First-principles data

crystal & space group & theory & superconducting transition temperature from anisotropic Eliashberg theory with the r2SCAN functional [K] & experimental value \\
\hline
B2Ru3Y & #191 & anisotropic Eliashberg theory in r²SCAN & 5.3 & superconducting temperature 0.71 K (from the heat capacity, on a polycrystal) \\
Ba4Pt3Si & #38 & anisotropic Eliashberg theory in r²SCAN & 0.9 & - \\